At the PBEsol level, Ta3N5 [Cmcm] (+6.75% shear strain between [001] and [010]) (remark: doubtful) shows a hole mass (harmonic mean over directions) of 0.575 m_e.
According to SevenNet-0 (machine-learned potential), AgBa₄O₈Zr [Cmmm, orthorhombic] has a shear modulus (Hill average) of 18.83 GPa, a Young's modulus (Hill average) of 52.67 GPa, a Poisson's ratio (Hill average) of 0.399, a longitudinal speed of sound in a polycrystal of 4.328 km/s, a transverse speed of sound in a polycrystal of 1.777 km/s and an elastic Debye temperature of 230.9 K.
According to HSE06, tetragonal YNbO4 [I41/a] has a calculated band gap of 5.57 eV. In experiments on YNbO4 (monoclinic fergusonite, C2/c), the band gap is 4.56 eV (powder, 300 K, diffuse reflectance).
According to LDA, Cd₃MgSe₂Te₂ [Cmmm, orthorhombic] has a calculated band gap of 0.00 eV.
According to PBEsol, Al₄AsGa₂Sb₅ [Pmm2, orthorhombic] has a lowest optical phonon at the zone centre (negative if imaginary) of 45.13 cm⁻¹.
At the HSE06 level, Ga₂In [I4/mmm, tetragonal] shows a volume of 21.3 Å³/atom.
According to PET-OMat-S+D3(BJ) (machine-learned potential), AgAs₂Na₅ [R3̄m, rhombohedral] has a lowest optical phonon at the zone centre (negative if imaginary) of 57.19 cm⁻¹.
According to r²SCAN, BrCrI₂ [Ama2, orthorhombic] (remark: not the ground state) has a magnetic moment of 0.75 μB/atom.